La$_{2}$RhGa in P2$_{1}$/m, monoclinic / DFT-r2SCAN / volume: 26.2 Å³/atom
MnFe3Se4 in P-42m / DFT-HSE06 / density of states within about 0.4 eV of the Fermi level: 0.001 states/eV per atom / largest spin moment on one atom: 3.804 μB
ScSnO$_{2}$ in R-3m, rhombohedral / DFT (LDA) / density of states within about 0.2 eV of the Fermi level: 0.107 states/eV per atom
WMoS$_{3}$Se in Cm, monoclinic, atomically thin sheet, 1 ML / HSE06+D3(BJ) / calculated band gap: 2.10 eV
Sn2PtS3Se3 in P3m1, P substituting for Se (site 1 of 3), 1 in 12 / DFT-PBEsol / net spin moment of the cell: 0.999 μB / largest spin moment on one atom: 0.319 μB
HfTi$_{2}$Fe$_{3}$Ir$_{3}$Ga$_{3}$ in Imm2, orthorhombic / DFT (LDA) (remark: doubtful: it includes the strain energy of another functional's geometry) / energy of formation: -0.69 eV/atom
Fe5CoPt4 in Pmmm / DFT-HSE06 (remark: doubtful: the cells may be in different spin or electronic states, so their differences needn't come from the stated change) / density of states within about 0.4 eV of the Fermi level: 0.383 states/eV per atom / spin polarisation near the Fermi level: -53.44 %
VRh$_{2}$Ga in I4/mmm, tetragonal, (100) slab, 7.8-Å-thick slab / SOGGA / density of states within about 0.2 eV of the Fermi level: 1.045 states/eV per atom / spin polarisation near the Fermi level: 30.08 % / largest spin moment on one atom: 1.569 μB
Sc$_{5}$SbBi$_{4}$ in Immm, orthorhombic, neutral Bi self-interstitial, 30-atom supercell / DFT-PBEsol / density of states within about 0.4 eV of the Fermi level: 0.314 states/eV per atom
B2Al3N5 in Imm2 / PET-OMat-S (machine-learned potential) / volume: 8.7 Å³/atom
tribarium silicate in I4/mcm, tetragonal, Mo-for-Si substitution, 1 in every 4 substituted / DFT-HSE06 / substitution energy: 5.48 eV
Pt$_{2}$Ni$_{2}$GeSi in P4mm, tetragonal, Pd-for-Ni substitution, 1 in every 8 substituted / OFR2 (remark: doubtful: it includes the strain energy of another functional's geometry) / substitution energy: 0.24 eV
Na$_{2}$AuCoO$_{4}$ in Amm2, orthorhombic, neutral Co vacancy, 32-atom cell, μ$_{i}$ = μ$_{i}$(pure element) / DFT-r2SCAN (remark: not the ground state) / defect formation energy: 5.63 eV
RuIr$_{2}$Co in P4/mmm, tetragonal / DFT-r2SCAN (remark: doubtful) / bulk modulus: 309 GPa
low-temperature orthorhombic sodium cyanide in Pmmn, orthorhombic, (001) slab, 19.4-Å-thick slab / DFT-HSE06 / ionization energy: 8.15 eV
ScZn$_{2}$Ga$_{2}$ in I4/mmm, tetragonal / r²SCAN+rVV10 / density of states within about 0.2 eV of the Fermi level: 0.210 states/eV per atom
Mg$_{4}$CuO$_{5}$ in I4/m, tetragonal / DFT-HSE06 / net moment: 0.10 μB/atom
Ti$_{3}$Ta$_{4}$NbC$_{4}$ in P3m1, trigonal, Sc-for-Ti substitution (site 1 of 3), dopant: Sc, 16.7% / LAK / density of states within about 0.4 eV of the Fermi level: 0.564 states/eV per atom
Sr$_{4}$Zn in Pm-3m, cubic, Al-for-Zn substitution, 1 in every 8 substituted / PET-MAD-S 1.6 (machine-learned potential) / substitution energy: 0.44 eV
NiMoO4 in Cmcm / DFT-HSE06 / largest spin moment on one atom: 1.755 μB; vs lab value: NiMoO4 (C2/m): ordered moment 1.62 μB (for Ni, 1.5 K, neutron powder diffraction)
ordered inverse spinel magnesium orthotitanate, Pt-for-Mg substitution (6-fold site), 1 in every 8 substituted / DFT-HSE06 / substitution energy: 6.73 eV
PdNi$_{4}$Cu$_{3}$ in P2/c, monoclinic, In-for-Pd substitution, 1 in every 4 substituted / DFT-r2SCAN / lattice constant a: 4.370 Å / lattice constant b: 5.145 Å / lattice constant c: 8.404 Å / mean distance from the doped site to its 12 nearest neighbours: 2.598 Å / change in volume per atom: 1.052 %
ZrNb$_{4}$Mn$_{5}$ in P4/mmm, tetragonal, (101) slab, 6.0-Å-thick slab / DFT-PBEsol / surface energy: 3.00 J/m2
TiMoSe2Te2 in P3m1, S substituting for Se (site 4 of 4), 1 in 12 / DFT-HSE06 / density of states within about 0.4 eV of the Fermi level: 0.230 states/eV per atom